First-principles data

* B2 cobalt monoaluminide [#221]: LAK density of states within about 0.4 eV of the Fermi level 0.426 states/eV per atom
* spinel cobaltosic oxide, neutral cobalt-site vacancy (4-fold site), 28 atoms/cell: vdW-DF (remark: not the ground state) net spin moment of the cell 11 μB, largest spin moment on one atom 2.466 μB
* triclinic Al5InAs2P4 [#1]: MACE-MPA-0+D3(BJ) (machine-learned potential) volume 21.8 Å³ per atom
* tetragonal cadmium selenochromite [#141], gold-for-cadmium substitution, 1 out of 4: DFT-r2SCAN lattice constant a 7.605 Å, lattice constant c 10.79 Å, change in volume per atom -1.225 %
* trigonal AlBN2 [#156], (11-20) slab, t_film = 4.3 Å: HSE06@PBE ionization potential 5.83 eV
* W3Mo2 [Fmmm], (010) surface, 8.9 Å film: DFT-PBEsol work function 4.88 eV
* Si4H, ultrathin sheet, bromine replacing the outermost hydrogen: DFT-PBEsol electron affinity 4.32 eV
* trigonal zirconium(IV) telluride [#164], with -0.75% equibiaxial strain applied parallel to (0001): PBE+D3(BJ) lattice constant a 3.846 Å, lattice constant c 6.566 Å [expt.: unstrained ZrTe2 (P-3m1): a = 3.946, c = 6.624 Å (single crystal, single-crystal X-ray diffraction)]
* tetragonal RhNiAs [#129], (100) slab, t_film = 8.9 Å: DFT (LDA) work function 4.91 eV
* Hg2SSe [P3m1], (11-20) surface, 10.6 Å film: DFT-r2SCAN ionization potential 5.73 eV
* trigonal SnGe2S3Se3 [#157], ultrathin sheet, 3 layers thick: PBE+D3(BJ) mean distance to the nearest neighbour 2.508 Å, height between the outermost atoms 14.78 Å, mean spacing of the layers 5.908 Å
* gallium monophosphide, (110) slab, t_film = 9.6 Å: PBE0@PBE electron affinity 3.87 eV [expt.: electron affinity = 3.45 eV (single crystal, (110) face, cleaved surface, approximate preliminary value, photoemission)]